DFT results

compound  symmetry  system  theory  remark  result  experimental value
C10ZnMn2O10  P-1  -  rVV10  -  hole effective mass m_h* harmonically averaged over directions 4.574 mₑ; G_H 6.42 GPa; E_VRH 16.41 GPa; Poisson's ratio ν_H in the Hill approximation 0.278  -
tetragonal IrCu  I41/amd, no. 141  -  HSE  -  near-Fermi-level density of states (DOS, window half-width ≈ 0.2 eV) 0.555 states/eV per atom; mean Fermi speed 3.895 10⁵ m/s; G_H 86.96 GPa; E_VRH 233.9 GPa; elastic constant C11 319.9 GPa; elastic constant C12 197.5 GPa  -
tetragonal zirconium monosulfide  P4/nmm, no. 129  (110)-plane biaxial strain: +3%  LAK  -  cell volume per atom 19.8 Å³/atom  unstrained ZrS (P4/nmm): volume = 19.88 Å³/atom (diffraction)
hexagonal SrAgAl  P-62m, no. 189  -  HSE12s  -  near-Fermi-level density of states (DOS, window half-width ≈ 0.2 eV) 0.480 states/eV per atom  -
MnFe8Co3Ni4  P4mm  -  HSE  -  calculated E_g 0.00 eV  -
trigonal Sn6Ge5Si5  P3m1, no. 156  (0001)-plane biaxial strain: +1%  r²SCAN  -  lattice constant a 4.234 Å; c lattice constant 27.47 Å; crystal density 4.733 g/cm³; average nearest-neighbor distance 2.540 Å; shortest bond length from Si to its first coordination sphere 2.378 Å; longest Si–X distance (X = first-shell neighbor) 2.626 Å  -
hexagonal In2Br3I3  P-6, no. 174  pressure: 3 GPa  r2SCAN+D3(BJ)  -  cell volume per atom 31.8 Å³/atom  -
tetragonal YNbSe4  I41/a, no. 88  pressure: 4 GPa  HSE  -  dilatation ΔV/V -5.810 %  -
Ag7Al  Fm-3m  -  r²SCAN  -  formation energy -0.02 eV atom⁻¹  -
orthorhombic In3GaAs2Sb2  Pmm2, no. 25  -  HSE  -  calculated E_g 0.18 eV  -
Pt5Al  Cmmm  -  GGA-PBEsol  -  wavenumber of the lowest-lying optical phonon at the Brillouin zone centre (negative if imaginary) 90.73 cm-1  -
monoclinic ScTiTa2O8  P2, no. 3  -  GGA-PBEsol  -  cell volume per atom 11.3 Å³/atom  -
monoclinic Co3PdNi4  C2/m, no. 12  (100)-plane biaxial strain: -1%  r²SCAN  -  near-Fermi-level density of states (DOS, window half-width ≈ 0.2 eV) 0.862 states/eV per atom; spin polarisation in the vicinity of the Fermi level -70.44 %; maximum local spin moment 1.955 μB  -
hexagonal W2TiSe6  P-6m2, no. 187  -  PBEsol+DMFT  -  largest long-lived d-shell local moment in the paramagnetic state 0.000 μB; largest instantaneous d-shell moment m_inst 1.490 μB; mass enhancement m*/m 1.068  -
hexagonal Zr3Co2Cu3  P-62m, no. 189  -  MS1  -  calculated E_g 0.00 eV  -
monoclinic C4H7BrINS2  Cc, no. 9  pressure: 6 GPa  DSH  -  calculated E_g 4.17 eV  -
monoclinic BaCa2Ag3O6  C2/m, no. 12  -  r²SCAN  -  crystal density 6.043 g/cm³; average nearest-neighbor distance 2.200 Å; lattice constant a 9.088 Å; unit-cell parameter b 5.920 Å; c lattice constant 6.680 Å; lattice angle β of the conventional cell 103.0 deg  -
Sr3Zn4Si2  C2/m  at 6 GPa  WC  -  cell volume per atom 20.9 Å³/atom  -
triclinic SnSc2Se2Te2  P1, no. 1  -  LDA  doubtful: it includes the strain energy of another functional's geometry  formation energy -1.02 eV atom⁻¹  -
monoclinic C18H10Br2N2O4  P21/c, no. 14  pressure: 2 GPa  r2SCAN+D3(BJ)  doubtful: the cell's symmetry or starting geometry may have kept it from a lower structure  wavenumber of the lowest-lying optical phonon at the Brillouin zone centre (negative if imaginary) 40.18 cm-1  -
tetragonal AgCuHgSnTe4  I-4, no. 82  +3% axial strain in the [100] direction  HSE  -  calculated E_g 0.18 eV  -
hexagonal Nb4B2GeSe  P-6m2, no. 187  -  r²SCAN  -  crystal density 7.533 g/cm³; average nearest-neighbor distance 2.382 Å; lattice constant a 3.362 Å; c lattice constant 12.27 Å; average Ge-site bond length (12 nearest neighbors) 3.039 Å  -
trigonal SnSeO  P31, no. 144  -  TASK  -  hole effective mass m_h* harmonically averaged over directions 1.543 mₑ  -
orthorhombic Ca4TeSF4  Cmmm, no. 65  +2.4% axial strain in the [010] direction  HSE06+BSE  -  ground-state direct-exciton binding energy 0.718 eV; R at 589 nm 15.53 %; refractive index at 589 nm 2.301  -